Computed values

rev-vdW-DF2 run on cubic TlI finished: volume = 37.1 Å³ per atom [experimental value: volume = 36.99 Å³/atom (diffraction)]
PBEsol run on ordered Mo₀.₅W₀.₅N (space group P6̄m2), (0001)-plane biaxial strain: +2% finished: density of states within about 0.2 eV of the Fermi level = 0.537 states/eV per atom, energy relative to the unstrained cell = 16.48 meV/atom, mean in-plane stress, positive in tension = 12.75 GPa
PBEsol+U run on GeTiO₄ (space group I4₁md) finished: calculated band gap = 1.56 eV
LDA run on Co₄C₂AsCl (space group P6̄m2) (remark: doubtful: it includes the strain energy of another functional's geometry) finished: energy of formation = 0.07 eV per atom
r2SCAN run on Sb2Te3, sheet, +1.5% biaxial strain in its plane finished: calculated smallest direct gap = 0.955 eV
MACE-MPA-0 (machine-learned potential) run on Ru₂SrBaO₆ (space group Amm2) finished: shear modulus (Hill average) = 63.91 GPa, Young's modulus (Hill average) = 167.0 GPa
revPBE run on ZrMoS₄, atomically thin sheet, at the lattice parameters of HfZrS₄ finished: work function = 5.61 eV
r2SCAN run on GaIn₂PAs₂ (space group P3m1) (remark: doubtful: it includes the strain energy of another functional's geometry) finished: energy of formation = -0.39 eV per atom
LDA (VWN) run on ZrPtGe2 (space group Pmc21) finished: density of states within about 0.2 eV of the Fermi level = 0.499 states/eV per atom
HSE06@PBE run on beta-SrCN₂ finished: calculated smallest direct gap = 5.279 eV
PBEsol run on MnCaB₄C₄ (space group P4/m) finished: energy of formation = 0.05 eV per atom
HSE06@PBE run on Ba2BiTaO6 (space group R-3), +2% biaxial strain in the (0001) plane, other dimensions held finished: calculated smallest direct gap = 3.724 eV [experimental value: Ba2BiTaO6 (R-3): band gap = 3.2 eV (film, 40 nm, optical absorption)]
PBEsol run on SnPbSTe (space group P2/m) finished: volume = 28.1 Å³ per atom
Stillinger-Weber (force field) run on ordered ZnSe₀.₄Te₀.₆ (space group R3m), (0001)-plane biaxial strain: -1.2% finished: volume = 25.7 Å³ per atom
PET-OMat-S (machine-learned potential) run on AlIn₂Sb₂As (space group P3m1) finished: shear modulus (Hill average) = 21.73 GPa, Young's modulus (Hill average) = 55.97 GPa, elastic constant C11 = 76.75 GPa, elastic constant C12 = 31.13 GPa, elastic constant C13 = 23.42 GPa, elastic constant C33 = 86.56 GPa
r2SCAN run on GeSiO4 (space group P63), at 6 GPa finished: volume = 14.7 Å³ per atom
PBE run on HfZr2Se6 (space group Immm) finished: volume = 23.6 Å³ per atom
PBE run on GeSi2O6 (space group C2), -1% uniaxial strain along [100] finished: longest distance from O to its first shell of neighbours = 1.769 Å, mean transverse strain = 0.189 %
LDA run on Co₆WTa (space group P6̄m2), (0001)-plane biaxial strain: +1.5% finished: strain normal to the (0001) plane = -0.979 %
WC run on B₄N₃As (space group P6̄m2) finished: hole mass (harmonic mean over directions) = 0.069 m_e
r2SCAN run on Mn₅Ba₆O₁₅ (space group R3) finished: net moment = 0.19 μB per atom
PBE run on FeBi₂LaO₆ (space group R3) finished: lattice constant a = 5.973 Å, lattice constant c = 15.03 Å, density = 7.601 g/cm³, mean distance to the nearest neighbour = 2.168 Å
SevenNet-l3i5 (machine-learned potential) run on Cr₂NaK₃O₈ (space group P3̄m1), [0001] axis strained by -3%, remaining dimensions unchanged finished: energy relative to the unstrained cell = 3.351 meV/atom, uniaxial stress, positive in tension = -2.262 GPa
rev-vdW-DF2 run on PtTe (space group R-3m), -2.4% biaxial strain in the (10-10) plane finished: density of states within about 0.2 eV of the Fermi level = 0.487 states/eV per atom, mean Fermi velocity = 7.999 10⁵ m/s, energy relative to the unstrained cell = 7.767 meV/atom, mean in-plane stress, positive in tension = -2.221 GPa
PBEsol run on YInAlN3 (space group C2/m) finished: hole mass (harmonic mean over directions) = 0.600 m_e
PET-MAD-S 1.6 (machine-learned potential) run on GaIn₃NSb₃ (space group Amm2) finished: energy of formation = -0.03 eV per atom
r2SCAN run on perovskite-type Rh₃LaB finished: volume = 15.4 Å³ per atom [experimental value: volume = 15.27 Å³/atom (diffraction)]
PET-MAD-S 1.6 (machine-learned potential) run on hcp Cd (remark: doubtful: it relaxed to a cell whose proportions differ from the given one's by over 8%) finished: lowest optical phonon at the zone centre (negative if imaginary) = 30.57 cm⁻¹
PBEsol run on Li₃PO₄ (space group Pmn2₁), at the lattice parameters of Li₃VO₄ finished: static permittivity = 6.6
HSE06+D3(BJ) run on Sb₂Se₂Te, atomically thin sheet, +2.25% equibiaxial in-plane strain (remark: doubtful) finished: electron affinity = 5.04 eV
HSEsol run on CdCoO2 (space group P-4m2) (remark: not the ground state) finished: net moment = 0.75 μB per atom
PBEsol run on W3Mo2N5 (space group Cm), -0.5% biaxial strain in the (100) plane finished: volume = 10.0 Å³ per atom